First-principles data

At the SevenNet-l3i5 (machine-learned potential) level, niobium arsenide (NbAs) [I4_1md] (remark: without LO-TO splitting) shows a highest zone-center phonon of 246 cm-1. As measured, NbAs (I41md) has a highest zone-centre phonon of 268.2 cm⁻¹ (non-centrosymmetric body-centred tetragonal (NbAs type), single crystal, 300 K, polarized micro-Raman).
At the PBE+D3(BJ) level, Ga2TeSe [P-6m2] ((0001) biaxial strain, ε = +1.2%) (remark: without LO-TO splitting) shows a highest zone-center phonon of 288 cm-1.
According to optB88-vdW, GeS [R3m] (remark: without LO-TO splitting) has a highest zone-center phonon of 200 cm-1.
According to EAM (force field), Zr3Ag [Pm-3m] (remark: without LO-TO splitting) has a highest zone-center phonon of 198 cm-1.
At the PBEsol level, AlGaP2S8 [C2] (remark: without LO-TO splitting) shows a highest zone-center phonon of 583 cm-1.
At the MACE-MPA-0 (machine-learned potential) level, VNiSi [F-43m] (remark: without LO-TO splitting) shows a highest zone-center phonon of 309 cm-1.
At the SevenNet-l3i5 (machine-learned potential) level, the mercury cadmium oxide HgCdO2 [R3m] (remark: without LO-TO splitting) shows a highest zone-center phonon of 407 cm-1.
At the PBE level, LiTaO3 [P4/mbm] (remark: without LO-TO splitting) shows a highest zone-center phonon of 876 cm-1.
At the PBEsol level, Ge3N2P2 [P2_1/m] (remark: without LO-TO splitting) shows a highest zone-center phonon of 835 cm-1.
At the PET-OMat-S (machine-learned potential) level, zinc-blende InP [F-43m] (-1% uniaxial strain along [110]) (remark: without LO-TO splitting) shows a highest zone-center phonon of 287 cm-1. In the lab, InP (F-43m) shows a highest zone-centre phonon of 304 cm⁻¹ (at room temperature, by Raman scattering, on a single crystal).
According to PET-OMat-S (machine-learned potential), ZrTiSiGe [Pmm2] (remark: without LO-TO splitting) has a highest zone-center phonon of 361 cm-1.
According to PET-MAD-S 1.6+D3(BJ) (machine-learned potential), ZnSiO3 [C2/m] (+1% uniaxial strain along [010]) (remark: without LO-TO splitting) has a highest zone-center phonon of 936 cm-1.
At the PET-OMat-S (machine-learned potential) level, the hafnium vanadium nitride HfVN2 [P-6m2] ((0001) biaxial strain, ε = -1.2%) (remark: without LO-TO splitting) shows a highest zone-center phonon of 666 cm-1.
At the LDA level, NiAs-type nickel(II) sulfide (remark: without LO-TO splitting) shows a highest zone-center phonon of 309 cm-1. Experiment gives NiS (R3m) a highest zone-centre phonon of 370 cm⁻¹ (Raman).
According to PBE, the tungsten molybdenum silicide W2MoSi6 [C222] ((001) biaxial strain, ε = +3%) (remark: without LO-TO splitting) has a highest zone-center phonon of 412 cm-1.
According to GFN1-xTB (tight binding), zincblende aluminum arsenide ((001) plane strained biaxially by -3%, remaining dimensions unchanged) (remark: without LO-TO splitting) has a highest zone-center phonon of 384 cm-1. Measurements on unstrained AlAs (zinc blende, F-43m) find a highest zone-centre phonon of 363 cm⁻¹ (Raman).
At the EAM (force field) level, CoCuAl2 intermetallic [P4/mmm] (remark: without LO-TO splitting) shows a highest zone-center phonon of 332 cm-1.
According to PET-OMat-S (machine-learned potential), RuCu3 intermetallic [R-3m] (remark: without LO-TO splitting) has a highest zone-center phonon of 246 cm-1.
According to MACE-MPA-0 (machine-learned potential), the scandium lutetium tantalum oxide ScLuTa2O8 [P2] (remark: without LO-TO splitting) has a highest zone-center phonon of 796 cm-1.
According to PBE, antiperovskite Ca3PbO [Pm-3m] (under an applied pressure of 3 GPa) (remark: without LO-TO splitting) has a highest zone-center phonon of 295 cm-1.
According to PBE, zincblende gallium nitride (remark: without LO-TO splitting) has a highest zone-center phonon of 517 cm-1. Measurements on GaN (F-43m) find a highest zone-centre phonon of 552 cm⁻¹.
At the PET-OMat-S (machine-learned potential) level, the sodium aluminum silicide NaAlSi [P4/nmm] ((001) biaxial strain, ε = +1.5%) (remark: without LO-TO splitting) shows a highest zone-center phonon of 368 cm-1.
According to LDA, the mercury zinc sulfide HgZnS2 [R3m] (remark: without LO-TO splitting) has a highest zone-center phonon of 341 cm-1.
At the PET-OMat-S (machine-learned potential) level, Ba4HgSnS6 [P-3m1] (remark: without LO-TO splitting) shows a highest zone-center phonon of 232 cm-1.